According to PET-MAD-S 1.6 (machine-learned potential), Cu₂HfP₂ (space group P3̄m1, trigonal) (at 8 GPa) has a V/N of 14 A^3/atom. According to hybrid DFT (HSE06), Mn2FeOsSi8 (space group I4/mmm) has a V/N of 13 A^3/atom. At the DFT (r2SCAN) level, ordered Sn₀.₂₅Si₀.₇₅ (space group P3m1, trigonal) (-0.75% biaxial strain in the (0001) plane) shows a V/N of 23 A^3/atom. According to DFT (PBEsol), GaAlIn2PAs3 (space group Pmm2) has a V/N of 25 A^3/atom. According to DFT (LDA), 8H-ZnS (space group P63mc) has a V/N of 19 A^3/atom. In experiments on it, the volume is 19.71 Å³/atom (8-layer polytype, diffraction). At the DFT (PBEsol) level, V₄Pt (space group R3̄m, rhombohedral) shows a V/N of 13 A^3/atom. According to r2SCAN+D3(BJ), LaBr₂ (space group R3m, rhombohedral) (+1.2% biaxial strain in the (0001) plane) has a V/N of 34 A^3/atom. Measurements on unstrained LaBr2 (P63/mmc) find a volume of 33.71 Å³/atom (diffraction). At the r2SCAN+SOC level, KAgSe (space group P4/nmm, tetragonal) shows a V/N of 26 A^3/atom. Experimentally, KAgSe (P4/nmm) has a volume of 25.84 Å³/atom (diffraction). According to DFT (r2SCAN), La2AgIn3 (space group P3m1) (at 1.5 GPa) has a V/N of 27 A^3/atom. According to optB86b-vdW, ZrNi2Sn (space group Fm-3m) has a V/N of 15 A^3/atom. In experiments on it, the volume is 15.45 Å³/atom (diffraction). According to r2SCAN+rVV10, ordered Mo₀.₂₅W₀.₇₅O₃ (space group P4, tetragonal) has a V/N of 13 A^3/atom. At the r2SCAN+rVV10+SOC level, BaMgTl₂Cl₆ (space group R3̄, rhombohedral) shows a V/N of 30 A^3/atom. According to DFT (PBEsol), Fr₅CuO₂Po (space group P4/mmm, tetragonal) (+1.5% uniaxial strain along [110]) has a V/N of 39 A^3/atom. At the PET-OMat-S (machine-learned potential) level, ZrZn₂Si (space group P4/mmm, tetragonal) shows a V/N of 16 A^3/atom. At the WC level, PbSn₃S₄ (space group Cmmm, orthorhombic) shows a V/N of 25 A^3/atom. At the DFT (LDA) level, BeSnPAs (space group I212121) shows a V/N of 20 A^3/atom. According to DFT (r2SCAN), Zr₄GaGeC₂ (space group P6̄m2, hexagonal) has a V/N of 17 A^3/atom. According to N12, Ti₃Mo₃IrCu (space group R3, rhombohedral) has a V/N of 15 A^3/atom. According to rVV10, Co₃NCl₂I (space group Pm, monoclinic) (remark: doubtful) has a V/N of 19 A^3/atom. According to DFT (r2SCAN), MnPt (space group P4/mmm) has a V/N of 15 A^3/atom. Experimentally, it has a volume of 14.66 Å³/atom (diffraction). At the vdW-DF2 level, TiWCu (space group P4/nmm, tetragonal) shows a V/N of 16 A^3/atom. At the HSE06+D3(BJ) level, Hf2TaSe3Te3 (space group P3m1) (-3% biaxial strain in the (0001) plane) shows a V/N of 23 A^3/atom. According to GFN1-xTB (tight binding), GaAl₃As₂PSb (space group Pm, monoclinic) has a V/N of 23 A^3/atom. According to DFT (PBEsol), Ag₂ZnPbS₄ (space group I4̄, tetragonal) (-1.5% biaxial strain in the (001) plane) has a V/N of 23 A^3/atom. According to DFT (LDA), rock-salt ZrN (+1.6% biaxial strain in the (110) plane) has a V/N of 12 A^3/atom. In the lab, unstrained ZrN (Fm-3m) shows a volume of 11.99 Å³/atom (diffraction). According to vdW-DF3-opt2, CsAg₂RhCl₆ (space group R3̄, rhombohedral) has a V/N of 29 A^3/atom. At the DFT (r2SCAN) level, K2PdH6 (space group Fm-3m) shows a V/N of 15 A^3/atom. At the DFT (r2SCAN) level, Zr₂CS MAX phase (space group P6₃/mmc, hexagonal) shows a V/N of 16 A^3/atom. In experiments on Zr2CS (P63/mmc), the volume is 15.12 Å³/atom (diffraction). At the PET-OMat-S (machine-learned potential) level, Zr₂Pt₂SnSi (space group R3m, rhombohedral) shows a V/N of 21 A^3/atom. At the TM level, TaGeSb (space group P4/nmm, tetragonal) shows a V/N of 19 A^3/atom. According to r2SCAN-L, HfZrPtN (space group P-6m2) has a V/N of 16 A^3/atom. According to DFT (LDA), ZrAg₂In (space group F4̄3m, cubic) has a V/N of 18 A^3/atom.